Simulation summary

Sn2WTa3Hf2 (Pm); PET-OMat-S (machine-learned potential); V/N: 20.0 Å^3/atom
GaTaOCl4, Br_Cl in a sheet, site fraction 1/16; HSE06 hybrid DFT; ionization potential: 7.62 eV
Mg4N2HF (Imma); LDA (VWN) (remark: doubtful: it includes the strain energy of another functional's geometry); mixing energy relative to Mg2NF and Mg2NH in the Fd-3m structure: 4.501 meV atom⁻¹
Al5RuMo2 (P4/mmm), neutral Al_Mo (next to 12 Al), calculated in a cell of 32 atoms; HSE06 hybrid DFT; N(E) within ~0.4 eV of EF: 0.424 states/eV per atom
NbVO4 (100) (P-421m), 4.7 Å thick film; r2SCAN meta-GGA; ionization potential: 5.69 eV
AuNiBaP (100) (P4/nmm), 3.9 Å thick film; HSE06 hybrid DFT; conduction band minimum below the vacuum level: 4.11 eV
AlZn2PdY4, (10-10) surface slab, thickness ≈ 7 Å, indexed as {211} in the underlying cubic cell, Sn substituted for the outermost Al; r2SCAN meta-GGA; electron work function: 3.24 eV
SrLaAsS (R3m), neutral La vacancy, 28-atom cell; r2SCAN meta-GGA; average outward movement of the atoms coordinating the defect site: 0.150 angstrom; maximum atomic displacement in the host lattice: 0.204 angstrom
SnCaF6 (Fm-3m), In_Sn, site fraction 1/4; r2SCAN meta-GGA (remark: doubtful); substitutional energy: 4.14 eV
hcp Co; DFT (PBEsol); N(E) within ~0.4 eV of EF: 0.989 states/eV per atom; spin polarization around the Fermi energy: -45.49 %; largest single-site spin moment (m_max): 1.639 μB; vs observed: ordered moment = 1.71 μB (powder, for Co)
TiTa2Ge2 (P4/mbm), (100) surface, 13.4 Å film; r2SCAN+SOC (remark: doubtful: it includes the strain energy of another functional's geometry); E_surf: 2.51 J/m²
Ge3SiC (C2/m), N_C, site fraction 1/6; r2SCAN meta-GGA; lattice constant a: 12.10 angstrom; lattice parameter b: 3.828 angstrom; c: 9.011 angstrom; average distance from the dopant atom to the nearest neighboring atom: 1.250 angstrom; volume change per atom: 2.718 %
NbAgCs2Se4 (C2/c); HSE06 hybrid DFT; lattice constant a: 6.169 angstrom; lattice parameter b: 14.88 angstrom; c: 25.80 angstrom
BaAu2GaAl (I-4m2), neutral Al-on-Ba antisite, 25-atom cell; r2SCAN meta-GGA; average outward movement of the atoms coordinating the defect site: 0.005 angstrom; maximum atomic displacement in the host lattice: 0.445 angstrom
IrNb (001) (P21/m), 19.5 Å thick film; HSE06 hybrid DFT; electron work function: 4.04 eV
BiRuAs (010) (P21/c), 9.7 Å thick film; vdW-DF2; N(E) within ~0.2 eV of EF: 0.501 states/eV per atom
In3Ti4 (10-10) (P63/m), 13.8 Å thick film; HSE06 hybrid DFT; electron work function: 3.68 eV
VNaF4 (001) (P21/c), 7.3 Å thick film; r2SCAN meta-GGA; conduction band minimum below the vacuum level: 3.94 eV
Cu4Ag (C2/m); r2SCAN+D3(BJ)-ATM; N(E) within ~0.2 eV of EF: 0.279 states/eV per atom
CuAgCaSi2 (100) (I-4m2), 6.2 Å thick film; r2SCAN+rVV10+SOC; E_surf: 1.39 J/m²
Zn5CdTe6 (P3m1), neutral V_Zn (site 5 of 5), 36-atom supercell, referenced to the pure elements; HSE06 hybrid DFT (remark: doubtful: it includes the strain energy of another functional's geometry); formation energy: 3.27 eV
Ca3YHf2As6 (C2/m); r2SCAN meta-GGA; minimum interatomic distance: 2.740 angstrom
C14 Laves phase Cd2Yb; r2SCAN meta-GGA; V/N: 24.2 Å^3/atom
Hg3Cd3S5Te (Cm), neutral V_S (site 1 of 3), 36-atom supercell, referenced to the pure elements; SevenNet-l3i5 (machine-learned potential); formation energy: 1.60 eV